formula, space group, system, theory, remark, result, observed
ordered CdS0.5Se0.5, P3m1, uniaxial strain ∥ [0001]: +2%, HSE, -, calculated energy band gap 1.26 eV, -
Ni2FeCr, P4mm, -, GGA-PBEsol, -, density of electronic states g(E) within roughly 0.2 eV on either side of the Fermi level 1.071 states/eV per atom; mean magnitude of the group velocity on the Fermi surface 2.794 10⁵ m/s; degree of spin polarisation around EF -5.61 %; max. atomic spin moment ms 1.970 μ_B, -
CdCl2, R-3m, -, r2SCAN+D3(BJ), -, volume 24.7 Å^3/atom, volume = 24.94 Å³/atom (diffraction)
ordered Zr0.5Hf0.5O2, P-4m2, -, SevenNet-l3i5 (machine-learned potential), -, E_f -3.40 eV atom⁻¹, -
PtK2Br6, Fm-3m, at p = 2 GPa, GGA-PBE, -, volume 29.2 Å^3/atom, -
ordered W0.5Mo0.5SSe, Cm, ε_biax = -1.5% in the (100) plane, GFN1-xTB (tight binding), doubtful: it relaxed to a cell whose proportions differ from the given one's by over 8%, "reciprocal of the direction-averaged inverse hole effective mass 0.973 mₑ; total energy per atom referenced to zero strain 5.030 meV/atom; average in-plane normal stress (+ tensile, − compressive) -3.061 GPa", -
NiFeMn2, P2/m, ε_biax = +0.8% in the (001) plane, CHGNet 0.3.0 (machine-learned potential), -, "total energy per atom referenced to zero strain 1.341 meV/atom; average in-plane normal stress (+ tensile, − compressive) 2.528 GPa", -
HfTi3O8, C222, at 16 GPa, HSE, -, calculated minimum direct band gap 3.609 eV, -
TiGeSi, C2/c, -, GGA-PBEsol, -, density of electronic states g(E) within roughly 0.2 eV on either side of the Fermi level 0.363 states/eV per atom, -
Ge2Al2O5, P-3m1, -, rVV10, -, mass density 4.500 g/cm³; average nearest-neighbor distance 2.087 Å; cell parameter a 3.020 Å; lattice parameter c 13.04 Å; average Al-site bond length (3 nearest neighbors) 1.856 Å, -
Zn4SeS3, P-43m, at 15 GPa, GGA-PBEsol, -, lowest ω_opt(Γ) (< 0 if imaginary) 43.44 1/cm; mean high-frequency relative permittivity 6.367; directionally averaged long-wavelength refractive index 2.523; optical anisotropy Δn (ne − no) 0.000, -
PbCdSe2, R3m, at 2 GPa, HSE06@PBE, -, calculated energy band gap 1.32 eV, -